crystal	symmetry	functional	remark	result	experiment
MnGa4	Im-3m	r²SCAN	metallic, and in good metals electrons carry most of the heat	bulk-to-shear modulus ratio 1.34; longitudinal sound velocity v_L 5.26 km s⁻¹; transverse acoustic velocity 3.22 km s⁻¹; mean sound speed 3.55 km s⁻¹; T_Debye 409 K; minimum lattice thermal conductivity κ_min 0.97 W/(m·K)	Debye temperature = 389 K (cubic PtHg4 type, calorimetric, relaxation calorimetry)
C2H7O8PSr	P21/c	r2SCAN+rVV10	-	bulk-to-shear modulus ratio 1.93; longitudinal sound velocity v_L 5.37 km s⁻¹; transverse acoustic velocity 2.97 km s⁻¹; mean sound speed 3.31 km s⁻¹; T_Debye 468 K; minimum lattice thermal conductivity κ_min 1.4 W/(m·K)	-
Ta2Pt9Zn intermetallic	P4/mmm	r²SCAN	-	Drude plasma frequency 1.98 eV; rms Fermi velocity ⟨v_F²⟩^(1/2) 5.69 ×10⁵ m/s; interconnect figure of merit ρλ 81.4 ×10⁻¹⁶ Ω m²; ω_p,min 1.93 eV; maximum Drude plasma frequency 2.08 eV; ρλ product along the best axis 69.6 ×10⁻¹⁶ Ω m²	-
C9H18ClNO2	P21	r2SCAN+rVV10	-	EFG V_zz (N) 2.09 ×10²¹ V/m²; asymmetry parameter of the electric field gradient at N 0.04; magnitude of C_Q(N) 1.03 MHz; highest N NQR frequency 0.783 MHz; EFG V_zz (Cl) -2.83 ×10²¹ V/m²; asymmetry parameter of the electric field gradient at Cl 0.03	-
C15H10Br4N2	P-1	r2SCAN+rVV10	-	closest C–H contact distance 1.08 angstrom; smallest nitrogen–nitrogen separation d_min 1.13 angstrom; closest C–N contact distance 1.31 angstrom; smallest carbon–carbon separation d_min 1.38 angstrom; closest C–Br contact distance 1.90 angstrom	-
Ti4Co	I4/m	r²SCAN	-	shear modulus G 52.0 GPa; Young's modulus E 137 GPa; ν 0.31; mass density 5.36 g/cc; B 122 GPa; universal elastic anisotropy (A_U) 0.67	-
MgZrTeO6	P-31c	r²SCAN	-	calculated band-gap energy 3.63 eV	-
Sc2HfFe9 intermetallic	R-3m	r²SCAN	-	Drude plasma frequency 3.17 eV; rms Fermi velocity ⟨v_F²⟩^(1/2) 3.18 ×10⁵ m/s; interconnect figure of merit ρλ 18.1 ×10⁻¹⁶ Ω m²; ω_p,min 2.43 eV; maximum Drude plasma frequency 3.48 eV; ρλ product along the best axis 15.3 ×10⁻¹⁶ Ω m²	-
Y2I3	C2/m	r2SCAN+rVV10	-	mean Bader effective charge Q_B of Y 1.09 e; mean Bader effective charge Q_B of I -0.72 e	-
francium zinc selenide Fr2ZnSe2	Ibam	r2SCAN+rVV10	-	closest Zn–Se contact distance 2.50 angstrom; closest Fr–Se contact distance 3.63 angstrom	-
FeCoP6	C2/m	r²SCAN	-	average QTAIM atomic volume of Fe 10.1 Å3; average QTAIM atomic volume of Co 10.4 Å3; average QTAIM atomic volume of P 15.8 Å3	-
magnesium palladium iridium oxide MgPdIr2O6	Cmmm	r²SCAN	-	Pd-4d N(E_F) per eV per Pd atom 0.46; Ir-5d N(E_F) per eV per Ir atom 1.09; O-2p N(E_F) per eV per O atom 0.21	-
calcium cadmium bromide Ca3CdBr8	R-3m	r2SCAN+rVV10	-	V/N 31.2 A^3/atom	-
C22H34Cu2I2O4S4	C2/m	r2SCAN+rVV10	-	V/N 10.0 A^3/atom	-
lithium silver titanium fluoride LiAgTiF6	P-31c	r²SCAN	-	m_e* 21.00 mₑ	-
FeB-type hafnium monoboride	-	r²SCAN	-	calculated band-gap energy 0.00 eV	HfB (phase not stated): band gap = 0 eV (a metal, no gap)
3R-Lu2CCl2	-	r2SCAN+rVV10 shifted to the HSE06 gap	-	n_o(589 nm) 2.95; refractive index along the c axis at 589 nm 2.55	-
RaSrLaBiO6	P-1	r²SCAN	-	Bi 6p electron count per atom (filled states) 1.1; normalized first moment of the occupied Bi 6p projected density of states about the VBM -3.25 eV; O 2p electron count per atom (filled states) 5.0; normalized first moment of the occupied O 2p projected density of states about the VBM -1.22 eV	-
calcium gold germanide Ca3Au2Ge4	C2/m	r²SCAN	-	average QTAIM atomic volume of Ca 14.5 Å3; average QTAIM atomic volume of Au 29.9 Å3; average QTAIM atomic volume of Ge 25.6 Å3	-
Co4Ni4Pt intermetallic	I4/mmm	r²SCAN	-	μ_Co 2.02 Bohr magnetons; μ_Ni 0.76 Bohr magnetons; μ_Pt 0.35 Bohr magnetons	-
zirconium indium nitride Zr4InN2	Cmcm	r²SCAN	-	interband imaginary permittivity ε″ at 0.5 eV 52; interband imaginary permittivity ε″ at 0.75 eV 36; interband imaginary permittivity ε″ at 1 eV 33; interband imaginary permittivity ε″ at 1.25 eV 27; interband imaginary permittivity ε″ at 1.5 eV 23; interband imaginary permittivity ε″ at 2 eV 17	-
strontium platinum zinc phosphide Sr2Pt7ZnP3	I-4m2	r²SCAN	-	enthalpy of formation -0.89 eV per atom	-
Ca4BiSbS	Cmcm	r2SCAN shifted to the HSE06 gap+SOC	-	long-wavelength index of refraction 2.99; clamped-ion dielectric permittivity ε(∞) 8.96; refractive index at 589 nm 3.62; Δn (long-wavelength limit) 0.191; birefringence at a wavelength of 589 nm 0.094; direct absorption edge (α = 1 μm⁻¹) 1.42 eV	-
CaMn2(P2O7)2	P1	r2SCAN+U	-	elastic stiffness constant C24 6.7 GPa; elastic stiffness constant C25 -2.5 GPa; elastic stiffness constant C26 14.9 GPa; elastic stiffness constant C34 3.7 GPa; elastic stiffness constant C35 8.1 GPa; elastic stiffness constant C36 -1.8 GPa	-